compound; symmetry; system; method; remark; result; observed
tetragonal CoRu₂Pd; P4/mmm, no. 123; -; r2SCAN; doubtful: it includes the strain energy of another functional's geometry; E_f 0.2 eV per atom; -
rhombohedral ordered Tl₂Se₀.₅S₀.₅; R-3m, no. 166; -; MACE-MPA-0 (machine-learned potential); -; "single-crystal elastic constant C44 6.13 GPa; ν_VRH 0.302; polycrystalline longitudinal elastic wave velocity v_l 1.722 km/s; S-wave velocity of the polycrystalline material 0.917 km/s; Debye characteristic temperature from elastic data 93.48 K"; -
rhombohedral MgLa₂HfO₆; R-3, no. 148; with the lattice vectors of MgLa₂GeO₆; PBEsol; -; electron effective mass m* 1.74 m_e; -
CaCd; Pnma; -; HISS; -; average volume per atom 31 Å³/atom; -
monoclinic C₆H₉N₃Se₂; P2₁, no. 4; -; HSE12s; -; electron effective mass m* 1.52 m_e; -
α-oxygen; C2/m, no. 12; relaxed from C2/m; r2SCAN+D3(BJ); -; "isotropic shear modulus μ (Hill approximation) 1.70 GPa; Hill-averaged Young's modulus 4.50 GPa; largest atomic spin magnetic moment 0.659 μB; ν_VRH 0.319"; -
cubic ordered Mg₀.₂₅Zn₀.₇₅Po; P-43m, no. 215; -; BEEF-vdW; -; average volume per atom 35 Å³/atom; -
CdS; R3m; +1.5% uniaxial strain along [1-100]; Stillinger-Weber (force field); -; average volume per atom 25 Å³/atom; unstrained CdS (F-43m): volume = 24.81 Å³/atom (diffraction)
tetragonal Ti₇Sn; I4/mmm, no. 139; -; HISS; doubtful; average volume per atom 18 Å³/atom; -
rhombohedral ordered Sb₁.₅P₃As₀.₅Ga₂; R3m, no. 160; -; PBEsol; -; density of states within about 0.4 eV of the Fermi energy 0.341 states/eV per atom; -
monoclinic Y₂Mn₂Ga₂Ge; C2/m, no. 12; -; optB88-vdW; -; theoretical bandgap energy 0.0 eV; -
B2 ZnY; -; -; rev-vdW-DF2; -; "single-crystal elastic constant C44 44.46 GPa; ν_VRH 0.276; polycrystalline longitudinal elastic wave velocity v_l 4.347 km/s; S-wave velocity of the polycrystalline material 2.418 km/s; Debye characteristic temperature from elastic data 284.7 K"; C44 = 47.3 GPa (single crystal, single-crystal measurement), Debye temperature = 306.8 K (single crystal, from elastic constants, single-crystal elastic constants)
tetragonal Ta₂AuNiCu₂In₂; P-4m2, no. 115; -; PBEsol; -; minimum optical phonon frequency ω_min at the Γ point (imaginary modes negative) 40.73 cm⁻¹; -
trigonal ZrSn₂O₆; P-31m, no. 162; -; RPA@r2SCAN; -; E_f -2.4 eV per atom; -
hexagonal Ni₃In₂Bi; P6/mmm, no. 191; ε_biax = +2.25% in the (0001) plane, all other strains zero; r2SCAN; -; "density of states within about 0.2 eV of the Fermi energy 0.724 states/eV per atom; energy difference ΔE with respect to the unstrained lattice 13.63 meV/atom; mean in-plane stress σ_∥ (positive = tensile) 5.305 GPa"; -
Y2GeBr2; P-3m1; on the lattice of La2GeBr2; HSE06+D3(BJ); -; theoretical bandgap energy 1.1 eV; -
TiGeSe; P4/nmm; -; r2SCAN; -; average volume per atom 17 Å³/atom; -
tetragonal V₅CrFe₄; P4/mmm, no. 123; -; r2SCAN; doubtful; minimum optical phonon frequency ω_min at the Γ point (imaginary modes negative) 83.66 cm⁻¹; -
cubic Cu₃AsS₄; P-43m, no. 215; +3% strain along [001], no Poisson relaxation; r2SCAN; -; "density of states within about 0.2 eV of the Fermi energy 0.314 states/eV per atom; stress along the uniaxial loading direction (positive for tension) 3.064 GPa"; -
triclinic CuAlSTe; P1, no. 1; -; r2SCAN; -; E_f -0.6 eV per atom; -
tetragonal ordered Sn₀.₁₂₅Ge₀.₁₂₅Si₀.₇₅; I-4, no. 82; -; CAM-B3LYP; -; theoretical smallest direct gap 3.682 eV; -
cubic Fe₅Al₃; Im-3m, no. 229; -1% isotropic strain within the (001) plane; LDA; -; average volume per atom 11 Å³/atom; -
Hf3Ti2Se9Te; P3m1; -; HSE06+D3(BJ); -; theoretical bandgap energy 0.0 eV; -
monoclinic ScAl₂BN₄; P2/m, no. 10; -; RPA@r2SCAN; -; E_f -0.8 eV per atom; -
trigonal NbSn₂Se₂Te₄; P3m1, no. 156; -; r2SCAN; -; density of states within about 0.2 eV of the Fermi energy 0.734 states/eV per atom; -
trigonal CoNi₂InSb; P3m1, no. 156; with the lattice vectors of PdNi₂InSb; PET-OMat-S (machine-learned potential); -; bulk modulus K 80 GPa; -
simple cubic barium bismuth oxide; -; at a pressure of 16 GPa; LDA; -; average volume per atom 15 Å³/atom; BaBiO3 (C2/m) at ambient pressure: volume = 16.51 Å³/atom (diffraction)
trigonal dizirconium carbide; P-3m1, no. 164; -; LDA; doubtful: it includes the strain energy of another functional's geometry; E_f -0.6 eV per atom; -
tetragonal TiMo₂Cu; P4mm, no. 99; -; HSE06; -; theoretical bandgap energy 0.0 eV; -
tetragonal Fe₇Ga; I4/mmm, no. 139; -; r2SCAN; -; E_f -0.1 eV per atom; -
rhombohedral BaPdC₂O₆; R-3m, no. 166; -; r2SCAN; -; theoretical bandgap energy 0.0 eV; -
InGa2Al2P5; C2221; -; r2SCAN; -; "unit cell dimension a 5.547 Å; unit-cell parameter b 27.76 Å; c-axis length 5.546 Å; density 3.602 g/cm3; average nearest-neighbor distance ⟨d_NN⟩ 2.385 Å"; -